Calculated properties

SevenNet-l3i5 (machine-learned potential) gives monoclinic ordered Cd2PbSe1.5S0.5Te (space group C2) a V/N of 34.7 Å³ per atom.

PET-OMat-S+D3(BJ) (machine-learned potential) gives tetragonal ordered ZnSn0.5Ge0.5N2 (space group I-4) (+1% uniaxial strain along [001]) a V/N of 12.5 Å³ per atom.

r2SCAN+SOC predicts that orthorhombic CoMnLa2Si6 (space group Amm2) (-0.75% biaxial strain in the (001) plane) has a V/N of 16.9 Å³ per atom.

PET-OMat-S (machine-learned potential) gives tetragonal ordered Mg0.5Zn0.5PbSe2 (space group P-42m) a V/N of 32.3 Å³ per atom.

HSE12s gives Mo2P3 (space group P-6m2) a V/N of 15.1 Å³ per atom.

rVV10 predicts that monoclinic TeBr3 (space group Cm) (at 2 GPa) has a V/N of 30.8 Å³ per atom.

optB88-vdW gives trigonal ZrAgSe2 (space group P-3m1) a V/N of 21.9 Å³ per atom.

DFT-LDA gives PdCaF6 (space group R-3) a V/N of 13.0 Å³ per atom. Experimentally, it has a volume of 14.18 Å³/atom (diffraction).

HSE03 gives rhombohedral SnAuCu (space group R-3m) a V/N of 19.4 Å³ per atom.

HSE06 hybrid DFT predicts that monoclinic KHClI (space group Pm) (at 4 GPa) has a V/N of 25.6 Å³ per atom.

r2SCAN-L predicts that tetragonal NiCo2Nb (space group P4/mmm) has a V/N of 12.0 Å³ per atom.

DFT-LDA predicts that rhombohedral Cd3SnSSe3 (space group R3m) has a V/N of 22.1 Å³ per atom.

GGA-PBEsol predicts that rhombohedral VNaCl6 (space group R-3) (remark: doubtful: two programs disagree under PBEsol) has a V/N of 25.9 Å³ per atom.

GGA-PBEsol gives cubic FeNb3 (space group Fm-3m) a V/N of 15.5 Å³ per atom.

r2SCAN meta-GGA gives hexagonal Sc2GeS (space group P6_3/mmc) a V/N of 19.8 Å³ per atom.

r2SCAN meta-GGA predicts that trigonal Hf2N2Se (space group P-3m1) has a V/N of 15.0 Å³ per atom.